First-principles data

When RaPb2F6 (space group No. 139) is calculated with HSE06, the volume is 18.9 Å³ per atom.

We ran r2SCAN+rVV10, from the optical spectrum on Sr2NbO4 (space group P4/mmm) (wavelength: 633, thickness: 10) and found that its free-carrier plasma frequency ωp is 3.20 eV.

As measured, La2O3 (P-3m1) has a band gap of 6.0 eV (indirect, approximate). When hexagonal lanthanum sesquioxide is calculated with DD-r2SCANH with spin-orbit coupling, the calculated VBM–CBM gap is 6.05 eV.

When Li2Zn3O4 (space group No. 25) is calculated with r²SCAN, the electron effective mass m* is 0.33 m_e.

We ran a calculation of effective masses (r2SCAN on HSE06's structure, without spin-orbit coupling) on Li5Cd2O4 (space group P2/c) and found that its mean m* of the heavier charge carrier (r²SCAN) is 1.26 m_e.

Measurements on CdI2 (α) find a density of 5.67 g/cm³. When CdI2 (space group Pmma) is calculated with optB86b-vdW, the density is 5.58 g cm⁻³ and the ΔE vs. competing phases is 28 meV atom⁻¹.

When La2IrAs (space group No. 225) is calculated with r2SCAN+rVV10, the E_f is -0.94 eV per atom.

In the lab, BN (hexagonal layered, P63/mmc) shows a smallest direct gap of 6.36 eV (film, 300 K, photocurrent excitation spectroscopy). When r-boron nitride is calculated with r²SCAN, the calculated direct band gap is 5.34 eV.

When MgCuGa (space group No. 62) is calculated with r2SCAN+rVV10, the E_f is -0.18 eV per atom.

When Tl3NbO4 (space group No. 44) is calculated with r²SCAN, the electron effective mass m* is 0.75 m_e.

When CsTlWO4 (space group No. 12) is calculated with r²SCAN, the density is 6.51 g cm⁻³ and the E_coh is 5.22 eV per atom.

We ran HSE06 on Mg6SbAsN2 (space group P4/mmm) and found that its magnetization M is 0.00 μB/atom.

We ran r²SCAN on ThVB4 (space group No. 55) and found that its magnetization M is 0.00 μB/atom.

When Tm2Ag4Zn3 (space group No. 12) is calculated with r²SCAN, the volume is 18.0 Å³ per atom.

When Li2GeO3 (space group Cmc21) is calculated with r²SCAN, the maximum electromechanical coupling coefficient k_t² is 11.3 %, the largest d33 over all crystal orientations is 11.0 pC/N, the highest longitudinal piezoelectric stress constant is 1.09 C m⁻², the highest longitudinal piezoelectric g constant is 135.5 mV m/N, the piezoelectric d coefficient for hydrostatic loading is 1.3 pC/N and the max. piezoelectric shear coefficient d_shear is 13.7 pC/N.

When Tl2SnI4 (space group Pbam) is calculated with HSE06, the calculated VBM–CBM gap is 2.48 eV.

We ran r2SCAN+rVV10 on K2NiPt2Te4 (space group No. 69) and found that its hole effective mass in the heaviest direction is 4.52 m_e, its energy separation between the highest and second-highest valence bands at the VBM k-point is 0.54 eV, its smallest splitting between the lowest and next conduction bands near the conduction band minimum is 0.27 eV, its smallest separation ΔE_min to the next band for near-edge hole states is 0.41 eV and its mean effective mass m* of the heavier charge carrier is 0.63 m_e.

When Na2LuInO4 (space group No. 12) is calculated with HSE06, the calculated VBM–CBM gap is 4.23 eV.

We ran r2SCAN+rVV10, averaged at 300 K on SrZn2As2 (space group No. 164) and found that its average hole effective mass is 0.33 m_e.

We ran r2SCAN+rVV10 on LuPdZn (space group Pnma) and found that its density is 10.55 g cm⁻³, its ΔE vs. competing phases is -50 meV atom⁻¹, its E_coh is 4.34 eV per atom and its density of states at the Fermi energy is 0.39 per eV per atom.

We ran r²SCAN on pyrochlore calcium pyroniobate and found that its electron effective mass for density of states calculations is 1.16 m_e, its effective electron mass mn* in the direction of lowest mass is 0.79 m_e, its maximum directional electron effective mass is 0.79 m_e, its vertical energy gap from the conduction band edge to the next band up is 0.00 eV, its hole DOS mass is 5.06 m_e and its hole effective mass in the lightest direction is 2.78 m_e.

When Li3MgZn2Sb3 (space group No. 44) is calculated with r2SCAN, averaged at 300 K, the average hole effective mass is 0.33 m_e.

We ran r²SCAN on rhombohedral K2Sn2O3 and found that its min. optical phonon freq. is -47 1/cm.

We ran r2SCAN+D4 on ZrNbS6 (space group No. 6) and found that its magnetization M is 0.00 μB/atom.